Simulation summary

1. SnO in Pmn2<sub>1</sub>: PBE+D3 (remark: doubtful: it relaxed to a cell whose proportions differ from the given one's by over 8%) average volume per atom 18.8 Å³ per atom; vs measured: SnO (P4/nmm): volume 18.13 Å³/atom (296 K, diffraction)
2. PdNiGeSi in Pmc21: PBE average volume per atom 14.4 Å³ per atom
3. CaZn<sub>2</sub>As<sub>2</sub> in P-3m1: PET-OMAD-S (machine-learned potential) average volume per atom 20.4 Å³ per atom; vs measured: volume 21.03 Å³/atom (diffraction)
4. IrPtSi<sub>2</sub> in P2<sub>1</sub>/m: PBE average volume per atom 14.9 Å³ per atom
5. ordered ZnSe<sub>0.25</sub>S<sub>0.75</sub> in P-43m: PBEsol average volume per atom 20.0 Å³ per atom
6. ordered InAs<sub>0.5</sub>P<sub>0.5</sub> in P-4m2: LDA average volume per atom 26.0 Å³ per atom
7. Cs<sub>2</sub>NaCoF<sub>6</sub> in R-3m: PBEsol average volume per atom 16.8 Å³ per atom
8. demicheleite-(Br) (BiSBr): PET-OMat-S+D3(BJ) (machine-learned potential) average volume per atom 26.8 Å³ per atom; vs measured: volume 26.00 Å³/atom (diffraction)
9. ordered Hf<sub>0.25</sub>Zr<sub>0.75</sub>N in Pm-3m: r²SCAN average volume per atom 11.9 Å³ per atom
10. ScAlTaNbO<sub>8</sub> in P2: MACE-MPA-0 (machine-learned potential) average volume per atom 11.2 Å³ per atom
11. Se in C2: PBE+D3(BJ) average volume per atom 24.5 Å³ per atom; vs measured: Se (P21/c): volume 30.28 Å³/atom (diffraction)
12. ordered Ge<sub>0.75</sub>Si<sub>0.25</sub>O<sub>2</sub> in C2: PBE average volume per atom 15.6 Å³ per atom
13. CdMgSSe in R3m: MACE-MPA-0 (machine-learned potential) average volume per atom 26.6 Å³ per atom
14. HfZrO4 in Pmmn: PBEsol average volume per atom 10.9 Å³ per atom
15. ordered AlAs<sub>0.75</sub>P<sub>0.25</sub> in Cm: GFN1-xTB (tight binding) average volume per atom 21.5 Å³ per atom
16. IrNi<sub>2</sub>CuPtAl<sub>5</sub> in Cm: MACE-MPA-0 (machine-learned potential) average volume per atom 14.4 Å³ per atom
17. InGaAl2As2Sb2 in #42: PBEsol average volume per atom 27.1 Å³ per atom
18. Bi<sub>2</sub>O<sub>2</sub>Se in I4/mmm: PBE average volume per atom 19.1 Å³ per atom; vs measured: volume 18.49 Å³/atom (diffraction)
19. t-HfO<sub>2</sub>: r²SCAN average volume per atom 11.1 Å³ per atom; vs measured: HfO2 (P21/c): volume 11.53 Å³/atom (diffraction)
20. NdMn6SiGe5 in P-6m2: PBE average volume per atom 14.5 Å³ per atom
21. β-HgS: PBEsol average volume per atom 25.5 Å³ per atom; vs measured: volume 25.05 Å³/atom (diffraction)
22. Li<sub>4</sub>TaNb<sub>3</sub>O<sub>12</sub> in R3: MACE-MPA-0 (machine-learned potential) average volume per atom 11.1 Å³ per atom
23. BaSrTi<sub>2</sub>O<sub>6</sub> in I4mm: RPBE average volume per atom 13.3 Å³ per atom
24. Cd<sub>6</sub>Te<sub>2</sub>S<sub>3</sub>Se in Cm: Stillinger-Weber (force field) average volume per atom 28.1 Å³ per atom